In experiments on AuCs (Pm-3m), the volume is 38.60 Å³/atom (293 K, diffraction). DFT-r2SCAN predicts that AuCs (#62) has a mean atomic volume of 40 Å³/atom.

DFT-r2SCAN predicts that Er$_2$HPdRh (#123) has a theoretical density of 10.90 g/cm^3 and an electronic density of states at the Fermi level N(E$_F$) of 0.407 per eV per atom.